Calculated properties

monoclinic TlAg2AuS2 in C2/c
functional: r2SCAN meta-GGA
cell volume per atom: 26 Å³/atom

orthorhombic Ga6AsP5 in C222, uniaxially strained by -0.8% along [010]
functional: GFN1-xTB (tight binding)
cell volume per atom: 23 Å³/atom

orthorhombic Al4B3Sb7 in Imm2
functional: PET-OMat-S (machine-learned potential)
cell volume per atom: 25 Å³/atom

tetragonal MoNi2Ga in P4/mmm
functional: GGA-PBEsol
cell volume per atom: 12 Å³/atom

rhombohedral Y4Ag2ZnGa in R-3m
functional: SevenNet-0 (machine-learned potential)
cell volume per atom: 24 Å³/atom

cubic barium zirconate in Pm-3m
functional: PBEsol+U
cell volume per atom: 15 Å³/atom
experimental value: volume 14.73 Å³/atom (diffraction)

orthorhombic CaCuO2 in Cmmm, ε_biax = +1.5% in the (010) plane
functional: MACE-MPA-0 (machine-learned potential)
cell volume per atom: 12 Å³/atom

monoclinic Co3PtCu4 in P2/m, ε_biax = -1.6% in the (001) plane
functional: GGA-PBEsol
cell volume per atom: 11 Å³/atom

triclinic V2AgO6 in P-1, pressure: 4 GPa
functional: GGA-PBEsol
cell volume per atom: 11 Å³/atom

Ge7Si6C3 in R3m
functional: r2SCAN meta-GGA
cell volume per atom: 17 Å³/atom

tetragonal La3Cu in P4/mmm
functional: PET-OMat-S (machine-learned potential)
cell volume per atom: 30 Å³/atom

YGe2 in P6/mmm
functional: SevenNet-0 (machine-learned potential)
cell volume per atom: 22 Å³/atom

MgZrRuRh in P-42m
functional: r2SCAN+rVV10
cell volume per atom: 16 Å³/atom

trigonal Hg3Zn5S6Te2 in P3m1, uniaxially strained by -0.5% along [0001]
functional: MACE-MPA-0 (machine-learned potential)
cell volume per atom: 25 Å³/atom

rhombohedral Pb4CdSe5 in R-3m
functional: r2SCAN meta-GGA
cell volume per atom: 28 Å³/atom

rhombohedral MnNi2Al4 in R-3m
functional: PET-OMat-S (machine-learned potential)
cell volume per atom: 14 Å³/atom